DFT results

Within RPA@r2SCAN, Ti2V (P-3m1) is found to have a formation energy of 0.1 eV/atom.

Pd2B (I4/mcm) was studied in SevenNet-l3i5 (machine-learned potential), where its atomic volume equals 12 Å³ per atom. Experimentally, Pd2B (Pnnm) has a volume of 12.47 Å³/atom (diffraction).

Within PBEsol, TiSi2C3 (P3m1) is found to have a lowest zone-center optical phonon frequency (negative if imaginary) of 128.5 cm-1.

W2PtPd3 (Pmm2) was studied in PBEsol, where its intrinsic resistivity at 300 K equals 17 μΩ cm.

Within HSE06, HgZn2CdSSe3 (Cm) ((001) in-plane biaxial strain of +1.5%) (remark: without LO-TO splitting) is found to have a highest optical phonon frequency at Γ of 262 cm-1.

Within PET-OMAD-S (machine-learned potential), m-zirconium(IV) oxide (under an applied pressure of 10 GPa) is found to have a lattice thermal conductivity (κxx + κyy + κzz)/3 at 300 K of 15.55 W/(m·K) and an average κL at 300 K (isotopically pure) of 15.78 W/(m·K). Experiment gives ZrO2 (monoclinic, P21/c) a thermal conductivity of 7.1 W/(m K) (ceramic, 298 K, undoped).

Ag2Al3 (I4/mmm) (keeping the Ru2Al3 lattice) was studied in HSE06, where its calculated band gap equals 0.0 eV.

Within PBEsol, NaCl-type chromium monocarbide ((110) in-plane biaxial strain of -1.6%) (remark: without LO-TO splitting) is found to have a highest optical phonon frequency at Γ of 538 cm-1.

Within SevenNet-l3i5 (machine-learned potential), MgLi2SnTe4 (I-4) is found to have a formation energy of -0.7 eV/atom.

Within PBEsol, NbPd2Al (P4/mmm) is found to have a single-crystal elastic constant C13 of 166.7 GPa, a single-crystal elastic constant C33 of 259.3 GPa, a single-crystal elastic constant C44 of 119.2 GPa, an isotropically averaged Drude plasma energy of 5.841 eV, an ab-plane unscreened plasma frequency of 6.280 eV and a c-axis Drude plasma frequency of 4.844 eV.

Within MS-B86bl, TiV2MoO6 (R3) (+1.2% biaxial strain in the (11-20) plane) (remark: doubtful) is found to have a maximum local spin moment of 1.967 Bohr magnetons.

MgZnZr6O2 (Fm-3m) was studied in r²SCAN, where its density equals 6.259 g cm⁻³, its mean NN distance equals 2.415 Å, its unit-cell parameter a equals 8.921 Å, its average nearest-neighbor distance around Mg (CN = 12) equals 3.154 Å and its average nearest-neighbor distance around Zn (CN = 12) equals 3.154 Å.

Within LAK, VMoN2 (P-3m1) is found to have an atomic volume of 10 Å³ per atom.

A-type yttrium sesquioxide was studied in SevenNet-0 (machine-learned potential) (remark: without LO-TO splitting), where its highest optical phonon frequency at Γ equals 474 cm-1. In experiments on Y2O3 (Ia-3), the highest zone-centre phonon is 592 cm⁻¹ (powder, Raman).

Within LDA, RbK2AgO2 (I4/mmm) (remark: doubtful: it includes the strain energy of another functional's geometry) is found to have a formation energy of -1.1 eV/atom.

K2HgGeSe4 (I-42m) was studied in PBEsol, where its calculated band gap equals 1.4 eV.